First-principles data

Tl4VSnF12 (P-3m1) by DFT-LDA → largest on-site spin moment 0.753 Bohr magnetons
GaAlS3 (C2/m) by PBE0@PBE → computed energy gap 3.15 eV
NiAu2InSn (P3m1) by LDA (VWN) → density of electronic states g(E) within roughly 0.2 eV on either side of the Fermi level 0.431 states/eV per atom
tantalum monosulfide (TaS) (P6_3/mmc) by DFT-LDA → ΔE_f -1.01 eV per atom
KGaSe2 (I-42d), +1.6% biaxial strain in the (001) plane by PET-MAD-S 1.6 (machine-learned potential) → V/N 29.2 Å3/atom
magnesium tin nitride (MgSnN2) (P3m1), under biaxial strain of -1% in the (0001) plane by WC → lowest optical phonon frequency at Γ (imaginary shown as negative) 120.4 cm-1
ZrNbN2 (P-6) by SevenNet-l3i5 (machine-learned potential) (remark: without LO-TO splitting) → highest optical phonon frequency at Γ 632 cm-1
CsCl-type RhIn (Pm-3m) by SCAN → ΔE_f -0.50 eV per atom
TiYO3 (P3m1), under 10 GPa by DFT-LDA → magnetic moment 0.18 Bohr magnetons per atom [experiment: TiYO3 (phase not stated) at ambient pressure: saturation moment per atom = 0.168 μB (4.2 K, b and c are easy axes, magnetization)]
Ba2Ni5Ge4 (C2/m), under biaxial strain of -1.6% in the (010) plane by r²SCAN → length of lattice vector a 12.28 Å, cell length b 4.064 Å, unit cell dimension c 9.387 Å, mass density 6.936 g/cm³, average nearest-neighbor distance 2.483 Å, min. Ba–1NN distance 3.349 Å [experiment: Ba2Ni5Ge4 (C2/m): a = 12.523, b = 4.056, c = 9.503 Å (on the paper's own axes)]
NaCl-type indium(II) telluride, under biaxial strain of -1% in the (001) plane by DFT-LDA → mass density 7.274 g/cm³, average nearest-neighbor distance 3.009 Å, min. Te–1NN distance 3.009 Å, distance from Te to its farthest first-shell neighbor 3.057 Å, out-of-plane strain ε_⊥ for the (001) orientation 0.593 % [experiment: unstrained InTe (tetragonal, I4/mcm): density = 6.29 g/cm³]
SrLaMn3O7 (P2_1) by PBE+U → length of lattice vector a 5.643 Å, cell length b 8.213 Å, unit cell dimension c 7.577 Å, angle between the a and c axes of the conventional cell 92.50 deg
cubic K2SiF6 (Fm-3m), -1.6% uniaxial strain along [001] by GGA-PBE → ε(0) 5.9
alpha-LiFeO2-type lithium indate, under biaxial strain of -1.2% in the (001) plane by PET-OMat-S (machine-learned potential) → total energy per atom referenced to zero strain 2.143 meV/atom, mean in-plane normal stress in the tension-positive convention -2.498 GPa
rock-salt silver monobromide (Fm-3m) by PBE+D3(BJ)+SOC → V/N 23.5 Å3/atom [experiment: volume = 24.07 Å³/atom (diffraction)]
Mo4S4Se3Te (P3m1) by PET-OMAD-S+D3(BJ) (machine-learned potential) → lowest optical phonon frequency at Γ (imaginary shown as negative) 23.07 cm-1